Simulation summary

crystal; symmetry; case; method; remark; result; measured
TaNi6Ga; P-6m2; -; r2SCAN; -; "a 5.081 Å; unit-cell edge length c 4.128 Å"; -
Sr2CaAu2; P4/mbm; scandium dopant on a calcium site (Sc(Ca)), 1 in 6; HSE06; -; electronic density of states near the Fermi level (within about 0.4 eV) 0.526 states/eV per atom; -
SnZrO3; R-3; -; r2SCAN+rVV10; -; harmonic mean of the directional hole effective masses 0.573 m₀; -
AgZnPS4; I-4; -; PBEsol; -; Debye temperature from elastic constants 262.6 K; -
La2CoAl8; P4/mmm; neutral aluminum antisite on the lanthanum site (Al(La)), 33-atom cell; vdW-DF-cx; -; electronic density of states near the Fermi level (within about 0.4 eV) 0.414 states/eV per atom; -
ZnCdSe2; Pmn21; -; WC; doubtful: it includes the strain energy of another functional's geometry; alloy formation enthalpy from the P42/mnm parent compounds ZnSe and CdSe 18.40 meV atom⁻¹; -
In3SnBi; P21/m; -; r2SCAN; doubtful; electronic density of states near the Fermi level (within about 0.2 eV) 0.280 states/eV per atom; -
Rb2PdF3Cl; Amm2; -; PET-MAD-S 1.6 (machine-learned potential); -; "shear modulus (VRH average) 10.15 GPa; Young's modulus E in the Hill approximation 26.24 GPa; Poisson's ratio (Hill) 0.293; polycrystalline longitudinal sound velocity 2.964 km s⁻¹; S-wave velocity of the polycrystalline material 1.603 km s⁻¹; Debye temperature from elastic constants 189.4 K"; -
MnRh5Cu2; I4/mmm; -; PET-OMat-S (machine-learned potential); without LO-TO splitting; highest optical phonon frequency at Γ 242 cm-1; -
Ga2Se3; C2/m; -; TASK; -; calculated VBM–CBM gap 2.2 eV; Ga2Se3 (phase not stated): band gap 1.9 eV
BSi2P; I-42d; -; HSE06; -; formation energy from the elements -0.2 eV/atom; -
HfSnTe4; P3m1; aluminum dopant on a tin site (Al(Sn)), 1 in 4; r2SCAN+D3(BJ); -; "a 3.991 Å; unit-cell edge length c 13.74 Å; avg. dopant–NN distance (6 neighbors) 2.796 Å; per-atom volume change ΔV/V_0 -1.875 %"; -
Zn2ZrF8; C2/m; -; SCAN+rVV10; -; effective mass of electrons 0.72 m₀; -
tetragonal YOCl; -; neutral lithium in an interstitial position (Li(i)), 24-atom cell, from the pure elements; LDA; doubtful: it includes the strain energy of another functional's geometry; defect formation enthalpy ΔH_f 1.8 eV; -
Ti3C2As; P63/mmc; neutral Ti vacancy (6-fold site), 48-atom cell; r2SCAN; -; "average outward relaxation of the first-neighbor shell around the defect 0.098 Å; maximum host-atom displacement 0.099 Å"; -
RhTeBr; C2/m; sheet, 2 layers; r2SCAN+D3(BJ)-ATM; -; effective mass of electrons 0.34 m₀; -
Ca2Y4AlGaO2; I4/mmm; -; SevenNet-0 (machine-learned potential); -; K_0 82 GPa; -
clinopyroxene CaFeGe2O6; -; -; TM; -; "electronic density of states near the Fermi level (within about 0.4 eV) 0.184 states/eV per atom; spin polarization around the Fermi energy -95.48 %; largest single-site spin moment (m_max) 3.609 μB"; ordered moment 4.4 μB (for Fe, 4 K, neutron powder diffraction)
B6PAs3Sb2; P3m1; silicon dopant on an arsenic site (Si(As)) (site 1 of 3), 1 in 12; r2SCAN; -; "a 3.464 Å; unit-cell edge length c 17.03 Å; avg. dopant–NN distance (4 neighbors) 2.058 Å; per-atom volume change ΔV/V_0 -0.357 %"; -
Co4Zn; I4/m; (101)-oriented surface, 8.9 Å film; PBEsol; -; magnetic moment per atom 1.3 μ_B/atom; -
LiNbO3-type ZnTiO3; R3c; Ir substituting for Ti, 1 in 8; r2SCAN; -; net spin magnetic moment per cell 1 μB; -
Cd3SnSe4; I-42m; (100)-oriented surface, 12.5 Å film; PBEsol; -; ionization potential (IP) 5.3 eV; -
CrAsTe; Pca21; (100)-oriented surface, 9.4 Å film; PBEsol+DMFT; -; calculated VBM–CBM gap 0.0 eV; -
hexagonal Ga2S3; P61; cadmium dopant on a gallium site (Cd(Ga)) (site 2 of 2), 1 in 12; BEEF-vdW; doubtful; calculated widest band gap in the vicinity of the Fermi level 1.268 eV; undoped Ga2S3 (Cc): band gap 3.4 eV